First-principles data

Q: What does revPBE give for a CuAgInSn(11-20) slab in P3m1 (4.3 Å slab)?
A: The work function φ is 4.10 eV.

Q: What does GW (G0W0 from PBE) give for rock-salt RbF in Fm-3m?
A: The calculated band gap Eg is 9.03 eV.
As measured, it has an optical gap of 9.5 eV (lowest absorption peak).

Task: estimate the PBEsol result for a (100) slab of ordered In0.5Ga0.5As (thickness ≈ 12 Å, indexed as {11-20} in the underlying hexagonal cell, N substituted for the outermost As).
Answer: ionization energy 4.93 eV

Q: What does r2SCAN give for the Bi_In defect in Mo3InSe3 in P63/m (on 1 of 4 sublattice sites) (remark: doubtful: it includes the strain energy of another functional's geometry)?
A: The substitution energy E_sub is 2.27 eV.

Q: What does PBEsol give for Au2Ag7In3 in Amm2?
A: The calculated band gap Eg is 0.00 eV.

Q: What does AM05 give for Hf2ZrGeSi2N8 in C2 (remark: doubtful: it includes the strain energy of another functional's geometry)?
A: The excess enthalpy over a mechanical mixture of I212121 HfGeSiN4 and I212121 HfZrSiN4 is 30.01 meV per atom.

Q: What does r2SCAN+rVV10 give for a PdTe2(10-10) slab in P-3m1 (10.5 Å slab)?
A: The work function φ is 4.99 eV.

Task: estimate the LDA result for a Tl3Cl2I(11-20) slab in P-6m2 (9.2 Å slab).
Answer: ionization energy 5.58 eV

Task: estimate the LAK result for the Te_Pt (q = 0) defect in 1T-PtTe2 (27-atom simulation cell).
Answer: DOS within ~0.4 eV of EF 0.395 states/eV per atom

Task: estimate the WC result for a GaAlPSb(11-20) slab in R3m (8.3 Å slab) (remark: doubtful: it includes the strain energy of another functional's geometry).
Answer: E_surf 0.57 J m-2

Task: estimate the LDA result for TaTe4 in P4/mcc.
Answer: enthalpy of formation -0.24 eV/atom

Q: What does HSEsol give for an AlNbO4(010) slab in Pnc2 (11.5 Å slab)?
A: The calculated Eg^dir is 4.541 eV.

Task: estimate the PBEsol result for G-phase Ti6Ni16Ge7.
Answer: enthalpy of formation -0.55 eV/atom

Q: What does PBEsol give for NiP in Pbca?
A: The enthalpy of formation is -0.53 eV/atom.

Q: What does PBEsol give for a fcc Cu(110) slab (8.8 Å slab) (remark: doubtful)?
A: The DOS within ~0.2 eV of EF is 0.316 states/eV per atom.

Task: estimate the MACE-MPA-0 (machine-learned potential) result for the Va_S (q = 0) defect (site 6 of 8) in NbWMo2S8 in P1 (24-atom supercell, elemental reference states) (remark: doubtful: it includes the strain energy of another functional's geometry).
Answer: formation energy E_f 2.16 eV